DFT results

* PdNiSn4 (space group P4/mmm): r2SCAN+rVV10 volume 21.1 A^3/atom
* CdGaAsSe (space group R3m): DFT (r2SCAN) volume 25.5 A^3/atom
* CaRu2O6 (space group #162): hybrid DFT (HSE06) volume 12.5 A^3/atom
* Co3NiMn4 (space group Im-3m): MEAM (force field) volume 11.4 A^3/atom
* PdNiAuIn (space group Pmmm), -2% biaxial strain in the (001) plane: OFR2 volume 15.0 A^3/atom
* TiPdGe (space group #189), -0.5% [11-20] uniaxial strain: hybrid DFT (HSE06) volume 15.4 A^3/atom; vs measured: unstrained TiPdGe (P-62m): volume = 15.52 Å³/atom (293 K, diffraction)
* BeCu2SiS4 (space group #121), (100) biaxial strain, ε = +2%: DFT (r2SCAN) volume 16.9 A^3/atom
* LaAlPAs (space group #8): DFT (LDA) volume 24.9 A^3/atom
* Mg3ZrRh4 (space group #123): MACE-MPA-0 (machine-learned potential) volume 15.8 A^3/atom
* Ti3Pt3PbSi2 (space group #44): DFT (r2SCAN) volume 18.1 A^3/atom
* ScCoFeGe2 (space group #119): hybrid DFT (HSE06) volume 14.6 A^3/atom
* Cd3ZnS3Te (space group R3m): hybrid DFT (HSE06) volume 26.2 A^3/atom
* CuAg2SbTe4 (space group #65): DFT (PBEsol) volume 24.0 A^3/atom
* L12 LaSn3: DFT (PBEsol) volume 26.5 A^3/atom; vs measured: volume = 27.34 Å³/atom (diffraction)
* TaMo2SiC4 (space group #156): DFT (PBEsol) volume 12.1 A^3/atom
* Hf2Zr4Ga3O3 (space group P1): HISS volume 15.6 A^3/atom
* Hf2Nb2C3N (space group #47): PET-OMAD-S (machine-learned potential) volume 11.5 A^3/atom
* TaVAl (space group #74): DFT (PBEsol) volume 15.1 A^3/atom
* K2NaLiZn2S4 (space group C222): DFT (PBEsol) volume 21.3 A^3/atom
* Lu2ScSn3O6 (space group #12): hybrid DFT (HSE06) volume 16.0 A^3/atom
* NbVRu (space group Cm): hybrid DFT (HSE06) volume 14.7 A^3/atom
* Y2OsAgC (space group #123): hybrid DFT (HSE06) volume 19.2 A^3/atom
* PCl3 (space group P63), at 1 GPa: PET-MAD-S 1.6+D3(BJ) (machine-learned potential) volume 26.5 A^3/atom
* WN (space group #221), (001) biaxial strain, ε = -1%: DFT (r2SCAN) volume 11.3 A^3/atom; vs measured: unstrained WN (P-6m2): volume = 10.23 Å³/atom (diffraction)
* PbSnS2 (space group #166), (0001) biaxial strain, ε = +1%: DFT (r2SCAN) volume 25.8 A^3/atom
* AgHg2BSe4 (space group #82), (001) biaxial strain, ε = +0.8%: MACE-MPA-0 (machine-learned potential) volume 25.2 A^3/atom
* Ag2ZnGeSe4 (space group I-42m): DFT (LDA) volume 23.6 A^3/atom
* Cu2InN (space group #166): DFT (r2SCAN) volume 13.5 A^3/atom
* NbNi2 (space group Fmmm): hybrid DFT (HSE06) volume 12.9 A^3/atom
* Sc2HfAu2 (space group P-3m1): DFT (PBEsol) volume 21.4 A^3/atom
* TlNO3 (space group #160): MACE-MPA-0 (machine-learned potential) (remark: doubtful: it relaxed to a cell whose proportions differ from the given one's by over 8%) volume 19.0 A^3/atom; vs measured: TlNO3 (Pnma): volume = 15.61 Å³/atom (300 K, diffraction)
* CuAl2-type AgIn2, at 2 gigapascals: DFT (PBEsol) volume 21.2 A^3/atom; vs measured: AgIn2 (I4/mcm) at ambient pressure: volume = 22.17 Å³/atom (diffraction)